crystal	symmetry	system	functional	remark	result	measured
ZnNiPr	P-62m	-	rev-vdW-DF2+U+SOC	-	electronic density of states near the Fermi level (within about 0.4 eV) 0.687 states/eV per atom; highest spin moment of any atom 1.870 μB; largest magnitude of the atomic orbital moment μL 0.492 μB	-
IrSn	P-3m1	Mo substituting for Sn, 1 in 18	vdW-DF	-	electronic density of states near the Fermi level (within about 0.4 eV) 0.429 states/eV per atom	-
FeIr3	P4/mmm	W substituting for Fe, 1 in 8	vdW-DF	-	electronic density of states near the Fermi level (within about 0.4 eV) 0.985 states/eV per atom; spin polarisation in the vicinity of the Fermi level 2.02 %; net μ_spin per cell 2.645 μB; highest spin moment of any atom 2.560 μB	-
TaN	P-62m	Ni substituting for Ta (6-fold site), 1 in 18	DFT (PBEsol)	-	electronic density of states near the Fermi level (within about 0.4 eV) 0.190 states/eV per atom; spin polarisation in the vicinity of the Fermi level -1.99 %; net μ_spin per cell 1.099 μB; highest spin moment of any atom 0.743 μB	-
In5Rh	Pmma	neutral indium vacancy defect (site 1 of 4), 24-site supercell	HSE06 hybrid DFT	-	electronic density of states near the Fermi level (within about 0.4 eV) 0.368 states/eV per atom	-
Ni4La2GeSi3	P-4m2	neutral lanthanum-on-nickel antisite defect (site 2 of 3), 30-site supercell	DFT (PBEsol)	-	electronic density of states near the Fermi level (within about 0.4 eV) 0.529 states/eV per atom	-
γ-ZrH	P42/mmc	Hf substituting for Zr, 25% Hf	DFT (PBEsol)	-	electronic density of states near the Fermi level (within about 0.4 eV) 0.529 states/eV per atom	-
Ga6Rh4Sr	P-6m2	-	HSE06 hybrid DFT	-	electronic density of states near the Fermi level (within about 0.4 eV) 0.342 states/eV per atom	-
Co4MnY	F-43m	neutral manganese-on-yttrium antisite defect, 24-site supercell	optPBE-vdW	-	electronic density of states near the Fermi level (within about 0.4 eV) 1.127 states/eV per atom; spin polarisation in the vicinity of the Fermi level -56.54 %; net μ_spin per cell 41.8 μB; highest spin moment of any atom 3.623 μB	-
MgNiZn11	P-1	neutral Zn vacancy (next to 2 Mg, 1 Ni and 9 Zn), 26-atom cell	AM05	-	electronic density of states near the Fermi level (within about 0.4 eV) 0.291 states/eV per atom	-
InPd4Sr	F-43m	substitutional potassium impurity at the strontium site, K doping level: 12.5%	MS1	-	electronic density of states near the Fermi level (within about 0.4 eV) 0.450 states/eV per atom	-
Ni2PtMnN	P4/mmm	substitutional copper impurity at the manganese site, substituted fraction x = 1/8	r2SCAN+rVV10	-	electronic density of states near the Fermi level (within about 0.4 eV) 0.740 states/eV per atom; spin polarisation in the vicinity of the Fermi level -21.06 %; net μ_spin per cell 2.163 μB; highest spin moment of any atom 3.263 μB	-
AlCu3Ni	Cm	-	DFT-LDA	-	electronic density of states near the Fermi level (within about 0.4 eV) 0.608 states/eV per atom; highest spin moment of any atom 0.000 μB	-
BaIrGaO6	P312	neutral H interstitial, 27-atom cell	vdW-DF2	-	electronic density of states near the Fermi level (within about 0.4 eV) 0.550 states/eV per atom	-
AuRu2La5	Fmmm	substitutional nickel impurity at the ruthenium site, substituted fraction x = 1/8	OFR2	-	electronic density of states near the Fermi level (within about 0.4 eV) 0.988 states/eV per atom	-
Zr5Se4	I4/m	-	r2SCAN meta-GGA	-	electronic density of states near the Fermi level (within about 0.4 eV) 0.620 states/eV per atom	-
Ge2Si7C	R3m	-	HSE06 hybrid DFT	-	electronic density of states near the Fermi level (within about 0.4 eV) 0.027 states/eV per atom	-
In3Au2PtSc3	P31m	substitutional magnesium impurity at the indium site, substituted fraction x = 1/9	DFT (PBEsol)	-	electronic density of states near the Fermi level (within about 0.4 eV) 0.533 states/eV per atom	-
YMn2O6	P-31m	Cd substituting for Mn, 1 in 6	DFT (PBEsol)	-	electronic density of states near the Fermi level (within about 0.4 eV) 0.500 states/eV per atom; spin polarisation in the vicinity of the Fermi level 95.78 %; net μ_spin per cell 10 μB; highest spin moment of any atom 1.978 μB	-
Zr2Ir3PtSi4	P-4m2	-	r2SCAN+D3(BJ)-ATM	-	electronic density of states near the Fermi level (within about 0.4 eV) 0.350 states/eV per atom	-
AlCo2Mo	P4/mmm	-	DFT (PBEsol)	-	electronic density of states near the Fermi level (within about 0.4 eV) 0.609 states/eV per atom	-
Hf2Si	I4/mcm	substitutional copper impurity at the hafnium site, substituted fraction x = 1/16	r2SCAN+SOC	-	electronic density of states near the Fermi level (within about 0.4 eV) 0.545 states/eV per atom	-
beta-W-type InNb3	-	-	rev-vdW-DF2	-	electronic density of states near the Fermi level (within about 0.4 eV) 1.318 states/eV per atom	-
NiPd2Co	P-6m2	substitutional gold impurity at the nickel site, substituted fraction x = 1/9	DFT (PBEsol)	-	electronic density of states near the Fermi level (within about 0.4 eV) 1.273 states/eV per atom; spin polarisation in the vicinity of the Fermi level -69.33 %; net μ_spin per cell 29.75 μB; highest spin moment of any atom 2.037 μB	-
TaHfS2Se2	P3m1	-	optB86b-vdW	-	electronic density of states near the Fermi level (within about 0.4 eV) 0.354 states/eV per atom	-
MoFeCa2O6	P21/c	-	DFT (PBEsol)	-	electronic density of states near the Fermi level (within about 0.4 eV) 0.249 states/eV per atom; spin polarisation in the vicinity of the Fermi level -88.56 %; highest spin moment of any atom 3.549 μB	ordered moment 4 μB (for Fe, neutron diffraction)
HfMoCr4	F-43m	Ta substituting for Hf, 1 in 4	r2SCAN+SOC	-	electronic density of states near the Fermi level (within about 0.4 eV) 1.044 states/eV per atom	-
InZr3C	Pm-3m	substitutional niobium impurity at the zirconium site, Nb doping level: 8.33%	r2SCAN meta-GGA	doubtful: the cells may differ in a second way, such as a distortion that only some of them made, so their differences needn't come from the stated change	electronic density of states near the Fermi level (within about 0.4 eV) 0.532 states/eV per atom	-
Hf5Sc3N8	R-3m	neutral hafnium-on-scandium antisite defect, 32-site supercell	mBEEF	-	electronic density of states near the Fermi level (within about 0.4 eV) 0.262 states/eV per atom	-
Mo8Ti	I4/mmm	-	DFT-LDA	-	electronic density of states near the Fermi level (within about 0.4 eV) 0.606 states/eV per atom	-
InAlPSb	P3m1	neutral Al-on-Sb antisite, 36-atom cell	DFT (PBEsol)	-	electronic density of states near the Fermi level (within about 0.4 eV) 0.144 states/eV per atom	-
Cu4MgCa2	I4/mcm	substitutional scandium impurity at the magnesium site, substituted fraction x = 1/4	AM05	-	electronic density of states near the Fermi level (within about 0.4 eV) 0.538 states/eV per atom	-